Computed values

| Crystal | Symmetry | Case | Method | Average volume per atom [Å³ per atom] | experimental value |
|---|---|---|---|---|---|
| Sr<sub>2</sub>NiRh<sub>2</sub> | P-3m1 | - | r2SCAN | 28.4 | - |
| ZnCoO<sub>2</sub> | Pna2<sub>1</sub> | - | r2SCANh | 11.8 | - |
| Lu<sub>2</sub>Zn<sub>2</sub>O<sub>5</sub> | C2/c | - | r2SCAN | 13.3 | - |
| CuIrO<sub>3</sub> | P2<sub>1</sub>2<sub>1</sub>2 | - | r2SCAN | 10.8 | - |
| Ta<sub>3</sub>Bi<sub>5</sub> | P4/mmm | - | r2SCAN+rVV10 | 28.2 | - |
| β-MgMoO<sub>4</sub> | C2/m | - | r2SCAN | 13.4 | volume 13.23 Å³/atom (293 K, diffraction) |
| HfTiCrMn<sub>3</sub> | P6<sub>3</sub>mc | - | r2SCAN | 14.8 | - |
| Ta4Mn5CoAl2 | Amm2 | - | r2SCAN | 14.1 | - |
| YZrIrO<sub>6</sub> | P2<sub>1</sub>/c | - | r2SCAN | 12.4 | - |
| MgSbTe | R3m | - | r2SCAN+rVV10 | 32.4 | - |
| BiScO<sub>2</sub> | P6<sub>3</sub>/mmc | - | r2SCAN+rVV10 | 15.8 | - |
| TiVAs<sub>2</sub> | P2<sub>1</sub>/m | NSP calculation | r2SCAN | 16.4 | - |
| Zr2SiN4 | Pbam | - | r2SCAN | 10.6 | - |
| SrAg<sub>2</sub>F<sub>4</sub> | P4/nmm | - | r2SCAN+rVV10 | 14.4 | - |
| Ba2Cu2Se3 | Pbam | - | r2SCAN | 26.2 | - |
| orthorhombic LaFeO<sub>3</sub> | - | - | r2SCAN+U | 12.2 | volume 12.11 Å³/atom (diffraction) |
| Fe<sub>2</sub>O(SO<sub>4</sub>)<sub>2</sub>·8H<sub>2</sub>O | P-1 | - | r2SCAN+U | 10.7 | - |
| cubic double perovskite Ba<sub>2</sub>ZnUO<sub>6</sub> | - | - | r2SCAN | 14.8 | - |
| chalcopyrite CdSiAs<sub>2</sub> | - | - | r2SCAN+rVV10 | 23.7 | - |
| RuNF<sub>2</sub> | P-1 | - | r2SCAN+rVV10 | 11.8 | - |
| Y<sub>2</sub>Ti<sub>3</sub>B<sub>2</sub> | P6<sub>3</sub>/mmc | - | r2SCAN | 17.1 | - |
| Ca<sub>2</sub>Cu<sub>3</sub>Mn<sub>3</sub>Tc<sub>8</sub>O<sub>24</sub> | Pm-3 | - | HSE06 | 10.8 | - |
| ZnAl<sub>3</sub>O<sub>5</sub> | C2/c | - | r2SCAN | 9.2 | - |
| Ta2OsSi | P42/n | - | r2SCAN | 15.7 | - |
| Zn4CO | P21 | - | r2SCAN | 14.0 | - |
| NiTiMoO<sub>6</sub> | Pbcn | - | r2SCAN+U | 10.6 | - |
| NaV(PO<sub>4</sub>)F | Pna2<sub>1</sub> | - | r2SCAN+U | 13.0 | - |
| BaSn2O5 | C2/c | - | r2SCAN | 15.6 | - |
| ZrSnSiO6 | C2/m | - | r2SCAN+rVV10 | 11.2 | - |
| Zr<sub>2</sub>IrSn | Pnma | - | r2SCAN | 21.3 | - |
| Li<sub>2</sub>ZnGe | I4/mmm | NSP calculation | r2SCAN | 14.7 | Li2ZnGe (F-43m): volume 14.28 Å³/atom (diffraction) |
| Cu<sub>2</sub>ZrO<sub>5</sub> | Fdd2 | - | r2SCAN | 11.2 | - |